Simulation summary

r²SCAN predicts that Ge3Si6Sn (No. 44) (biaxial ε∥ = -1.5%, (100) plane) has a longest distance from Ge to its first shell of neighbours of 2.564 Å and a strain normal to the (100) plane of 0.753 %.
HSE06 predicts that Al2AsIn2N3 (No. 25) has a volume of 15.3 Å³/atom.
PBEsol gives InPd2Sr (No. 194) (uniaxially strained by -0.5% along [11-20]) a density of states within about 0.2 eV of the Fermi level of 0.473 states/eV per atom, an energy relative to the unstrained cell of 0.122 meV/atom and a uniaxial stress, positive in tension of -0.375 GPa.
PET-OMAD-S (machine-learned potential) predicts that Ag2InTi (No. 99) has a volume of 17.6 Å³/atom.
HSE06 predicts that Lu6O12Te (No. 148) (keeping the Y6TeO12 lattice) (remark: without LO-TO splitting) has a highest zone-center phonon of 696 cm-1.
PBEsol gives Pb2SSe4TeZn4 (No. 8) a bulk modulus of 28 GPa.
SCAN+rVV10 predicts that TiMo7 (P4/mmm) has a volume of 15.5 Å³/atom.
DD-r²SCANH gives AlN (F-43m) (+3.38% shear strain between [110] and [001]) a calculated smallest direct gap of 6.309 eV. In experiments on AlN (F-43m), the smallest direct gap is 5.93 eV (film, spectroscopic ellipsometry).
MACE-MPA-0 (machine-learned potential) gives NiTeSe (Pmn21) a bulk modulus of 74 GPa.
LAK predicts that CoGa3Ni2 (No. 123) has a density of states within about 0.2 eV of the Fermi level of 0.432 states/eV per atom.
mBJ predicts that Ga5InP6 (No. 146) has a hole mass (harmonic mean over directions) of 0.347 m_e.
r²SCAN predicts that tetragonal scheelite BiO4V (No. 88) has a static dielectric constant of 74.5. In the lab, BiO4V (C2/c) shows a static permittivity of 68 (ceramic, microwave frequency).
r²SCAN predicts that Cs2Sb2STe2Se (P1) has an electron effective mass of 0.76 m_e.
GLLB-SC gives FH7MgSrZn2 (No. 38) an electron effective mass of 0.42 m_e.
HISS gives AgTaW2Mo4 (P4/mmm) a calculated band gap of 0.00 eV.
HSE06 predicts that CrSnO2 (P63/mmc) (+1.5% biaxial strain in the (11-20) plane) has a magnetic moment of 0.74 μB/atom.
EAM (force field) predicts that Co5Ti (No. 38) has a highest zone-centre vibration of the computed cell of 345.7 cm⁻¹.
r²SCAN+SOC gives S2Se3Zn5 (No. 166) (remark: doubtful: it includes the strain energy of another functional's geometry) a formation energy of -0.58 eV/atom.
BEEF-vdW gives N3Ta2W (No. 8) a formation energy of -0.72 eV/atom.
rev-vdW-DF2 gives AgS2Y (No. 113) an electron effective mass of 0.42 m_e.
r²SCAN predicts that AlNiSn (No. 216) has a lowest optical phonon at the zone centre (negative if imaginary) of 206.5 cm⁻¹, an electron-phonon coupling constant λ of 0.290 and an electrons' mean free path at 300 K of 18.05 nm.
HSE06+D3 gives S6TiZr (No. 6) a mean distance from Zr to its 8 nearest neighbours of 2.605 Å and a mean distance from Ti to its 8 nearest neighbours of 2.528 Å.
r²SCAN predicts that InNbTi2 (No. 123) has a lattice constant a of 3.365 Å, a lattice constant c of 6.467 Å, a density of 6.882 g/cm³ and a mean distance to the nearest neighbour of 2.836 Å.
PBEsol predicts that AlPtTi (No. 194) (uniaxially strained by +2.4% along [11-20]) has a volume of 15.1 Å³/atom.